K₂Na₂H₄Se₃S (space group Cm) by r2SCAN meta-GGA => ρ_calc 2.428 g/cm3, mean distance to the closest neighbouring atom 1.912 Å, length of lattice vector a 8.523 Å, b lattice parameter 10.09 Å, unit-cell parameter c 7.057 Å, angle β between the conventional lattice vectors a and c 116.4 °
Li₃Ga₂ (space group R3̄m), copper at the gallium position, sublattice concentration 1/14 by DFT (PBE) (remark: doubtful: it includes the strain energy of another functional's geometry) => substitutional energy 0.57 eV
Sn₂GeSi (space group R3m), neutral germanium vacancy, 28-atom cell, μi = μi(pure element) by SevenNet-l3i5 (machine-learned potential) => formation enthalpy 1.24 eV
Hf4AgZnAlGa5 (space group P-1) by PET-OMAD-S (machine-learned potential) => heat of formation -0.40 eV atom⁻¹
MgCdSSe (space group P3m1), (11-20) surface, 10.4 Å film by r2SCAN meta-GGA => theoretical minimum direct band gap 2.474 eV
ZrTiN2 (space group R-3m), (11-20) surface, 6.3 Å film by r2SCAN meta-GGA => work function 2.96 eV
Ga3Al4P7 (space group R3m), neutral Ga-on-Al antisite (site 2 of 4), 42-atom cell, from the pure elements by DFT-LDA (remark: doubtful: it includes the strain energy of another functional's geometry) => formation enthalpy 0.43 eV
B-diniobium pentoxide (space group C2/c), nitrogen at the oxygen position (next to 1 Nb), sublattice concentration 1/20 by DFT (PBE) => M_tot per cell 1 μB, largest single-site spin moment (m_max) 0.527 μB
tetrataenite (NiFe), (101) face, 6.2-Å-thick slab by DFT-LDA => DOS near EF (about ±0.2 eV) 0.955 states/eV per atom, spin polarization P close to the Fermi level -65.37 %, largest single-site spin moment (m_max) 2.746 μB
Pt₅SbSi (space group P4/mmm), iridium at the platinum position (11-fold site), doped with 10% iridium by DFT-LDA => length of lattice vector a 3.941 Å, unit-cell parameter c 7.055 Å, average distance from the dopant site to its 2 nearest neighbors 2.468 Å, change in cell volume per atom -0.463 %
diantimony triselenide (space group Pnma), 2D form, 1L by PBE+D3(BJ) => CBM depth below vacuum 4.35 eV; vs lab value: Sb2Se3 (Pnma): electron affinity 4.15 eV
AuBiAsBr (space group R3m), sheet, 3 layers by DFT-LDA => DOS near EF (about ±0.2 eV) 0.157 states/eV per atom
ZrNi, (001) film, about 8 Å thick, with Pt for the outermost Ni by revPBE => work function 4.07 eV
(101̄0) Sc₂GaN₃ surface (space group P3̄m1), 5.5-Å-thick slab by DFT (PBE) => surface formation energy 1.80 J m⁻²
(001) theta-aluminum(III) oxide surface, 10.9-Å-thick slab by PBE+D3 => theoretical minimum direct band gap 2.802 eV; vs lab value: bulk Al2O3 (α, R-3c): band gap 8.8 eV (300 K)
InSbSeTe₂ (space group R3m), 2D form, 2 ML by PBE+D3(BJ) (remark: doubtful) => work function 5.40 eV
ZnCdIn₄Se₈ (space group C2) by DFT (PBEsol) => volume 27.4 Å^3/atom
tungsten mononitride (space group P6₃/mmc), neutral nitrogen vacancy, 32-atom supercell by DFT (PBEsol) => DOS near EF (about ±0.4 eV) 0.357 states/eV per atom
(112̄0) HfNbN₂ surface (space group P6̄m2), 4.6-Å-thick slab by DFT (PBE) => mean distance to the closest neighbouring atom 2.044 Å, vertical distance between the film's topmost and bottommost nuclei 2.946 Å, minimum atomic pair distance r_min 1.983 Å
HfNbCN (space group R3m), neutral Hf vacancy, 28-atom cell, from the pure elements by DFT-LDA => formation enthalpy 4.75 eV
GaAlB₂N₄ (space group P3m1), cadmium at the gallium position, sublattice concentration 1/4 by DFT (PBE) => length of lattice vector a 2.889 Å, unit-cell parameter c 9.689 Å, average distance from the dopant site to its 4 nearest neighbors 2.082 Å, change in cell volume per atom 2.163 %
Sr₂HfRuO₆ (space group I4/m) by r2SCAN meta-GGA (remark: doubtful: it includes the strain energy of another functional's geometry) => heat of formation -2.91 eV atom⁻¹
Cd₃Ag₃In₂ (space group Fmmm) by r2SCAN meta-GGA => theoretical energy band gap 0.00 eV
MoSTe (space group P-3m1), under +3% of biaxial strain in the (0001) plane (on the ordered crystal's own axes) by rev-vdW-DF2 => length of lattice vector a 3.418 Å, unit-cell parameter c 13.13 Å
(001) NaMgAs surface (space group P4/nmm), 14.4-Å-thick slab by HSE03 => valence band maximum below the vacuum level 3.25 eV
Ga₃Al₃N₅P (space group P3m1), neutral phosphorus antisite on the nitrogen site (site 1 of 5), 36-atom supercell by r2SCAN meta-GGA => DOS near EF (about ±0.4 eV) 0.036 states/eV per atom
GaAlO₃ (space group P1̄), indium at the aluminum position, sublattice concentration 1/6 by MACE-MPA-0+D3(BJ) (machine-learned potential) => substitutional energy 4.11 eV
PtCoCu₄Ni₂ (space group P4/mmm) by DFT (PBE) => length of lattice vector a 3.632 Å, unit-cell parameter c 7.343 Å, ρ_calc 10.73 g/cm3, mean distance to the closest neighbouring atom 2.546 Å, mean separation ⟨d⟩ between nickel and its 12 closest neighbors 2.578 Å, mean separation ⟨d⟩ between copper and its 12 closest neighbors 2.578 Å
AlSe (space group C2/m) by DFT-LDA => volume 24.6 Å^3/atom
B1 thorium monoarsenide by r2SCAN meta-GGA => volume 27.2 Å^3/atom; vs lab value: volume 26.62 Å³/atom (diffraction)
TiBr₃Cl (space group C2) by r²SCAN+D3(BJ) => volume 28.3 Å^3/atom
InAlAsP (space group Pmm2), neutral arsenic vacancy, 32-atom supercell by DFT (PBEsol) => largest single-site spin moment (m_max) 0.055 μB